Simulation summary

LDA run on Ag-Al compound AgAl7 in Pmmm finished: N(E) within ~0.2 eV of EF = 0.407 states/eV per atom
LDA run on rubidium silver fluoride (RbAgF3) in Pm-3m, Cmmm symmetry prior to relaxation finished: N(E) within ~0.4 eV of EF = 0.254 states/eV per atom, GH = 22.53 GPa, E_Hill = 61.91 GPa, elastic stiffness constant C11 = 134.5 GPa, elastic stiffness constant C12 = 55.69 GPa, elastic stiffness constant C44 = 15.22 GPa
r2SCAN+rVV10 run on barium aluminum niobate (Ba2AlNbO6) in Fm-3m finished: θD^el = 582.7 K
PBEsol run on orthorhombic palladium monosilicide finished: density = 7.686 g/cm³, mean nearest-neighbour distance = 2.429 Å, unit cell dimension a = 5.543 Å, unit-cell parameter b = 3.446 Å, unit-cell parameter c = 6.085 Å, average distance from the Pd site to its 10 nearest neighbors = 2.650 Å [observed: density 7.69 g/cm³, a = 5.65, b = 3.4, c = 6.15 Å (powder, X-ray diffraction, on the paper's own axes)]
PBEsol run on barium aluminum germanide (BaAlGe) in P-6m2, (0001) plane strained biaxially by +2.25%, remaining dimensions unchanged (remark: without LO-TO splitting) finished: highest Γ-point phonon frequency = 309 cm^-1
PBEsol run on B2 RuGa finished: N(E) within ~0.2 eV of EF = 0.869 states/eV per atom, ⟨vF⟩ = 4.931 10⁵ m/s, GH = 103.0 GPa, E_Hill = 268.6 GPa, elastic stiffness constant C11 = 331.3 GPa, elastic stiffness constant C12 = 176.3 GPa
PET-OMat-S (machine-learned potential) run on titanium tantalum vanadium silicide (Ti2TaVSi4) in Pmmm, uniaxial [100] strain of +2.4% finished: average volume per atom = 14.7 Å³ per atom
PBE run on rock-salt AgCl in Fm-3m finished: average volume per atom = 22.0 Å³ per atom [observed: volume 21.33 Å³/atom (diffraction)]
PBE+U run on Ca2MgMn2O7 in I4/mmm finished: unit cell dimension a = 3.736 Å, unit-cell parameter c = 19.23 Å
r2SCAN run on Cs3Mg2MnF9 in P63/mmc finished: largest atomic spin magnetic moment = 4.640 Bohr magnetons
r2SCAN run on Sr-Ta-Ir-Ga compound Sr2Ta2Ir4Ga in C2/m finished: N(E) within ~0.2 eV of EF = 0.470 states/eV per atom
PBEsol run on Ge3Si5 in Cmm2, +1.6% strain along [010], no Poisson relaxation finished: softest optical mode frequency at q = 0 (negative if unstable) = 86.91 cm^-1